DFT results

cubic BiTe [Fm-3m, no. 225]
functional: DFT-r2SCAN
ΔHf: -0.05 eV/atom
experiment: BiTe (P-3m1): formation enthalpy = -34 kJ/mol (298 K, EMF of concentration cells)

trigonal In6P3AsSb2 [P3m1, no. 156]
functional: PET-MAD-S 1.6 (machine-learned potential)
ΔHf: -0.28 eV/atom

rhombohedral CaSiF6 [R-3, no. 148]
functional: PET-MAD-S 1.6 (machine-learned potential)
ΔHf: -3.78 eV/atom
experiment: CaSiF6 (tetragonal): formation enthalpy = -2824 kJ/mol (298.15 K)

orthorhombic VFeAs2 [Pmc21, no. 26]
functional: optB86b-vdW
remark: doubtful: it includes the strain energy of another functional's geometry
ΔHf: -0.32 eV/atom